DFT results

layered perovskite Sr2MoO4 [I4/mmm], at 3 GPa by PBEsol -> unit-cell parameter a 3.856 Å, length of lattice vector c 12.75 Å, theoretical density 5.872 g/cm3, average nearest-neighbor distance 2.105 Å, d_min(O–first shell) 1.928 Å, longest center-to-vertex distance in the O coordination polyhedron 2.091 Å [experiment: Sr2MoO4 (I4/mmm) at ambient pressure: a = 3.918, c = 12.854 Å (powder X-ray diffraction)]
CaPbSe2 [R-3m] by PBEsol -> unit-cell parameter a 4.233 Å, length of lattice vector c 20.98 Å, theoretical density 6.201 g/cm3, average nearest-neighbor distance 2.979 Å
C2 K2 Pt1 [P-3m1], +4.5% biaxial strain parallel to (11-20) by PBEsol -> unit-cell parameter a 5.215 Å, length of lattice vector c 5.415 Å, theoretical density 4.029 g/cm3, average nearest-neighbor distance 2.123 Å, d_min(Pt–first shell) 2.062 Å, longest center-to-vertex distance in the Pt coordination polyhedron 2.062 Å [experiment: unstrained C2 K2 Pt1 (P-3m1): a = 5.094, c = 5.227 Å (4 K, neutron powder diffraction)]
O6 Si2 Ti1 [C222], -2.4% biaxial strain parallel to (100) by LDA -> unit-cell parameter a 5.251 Å, lattice parameter b 9.144 Å, length of lattice vector c 5.659 Å, theoretical density 2.445 g/cm3, average nearest-neighbor distance 1.627 Å, d_min(O–first shell) 1.607 Å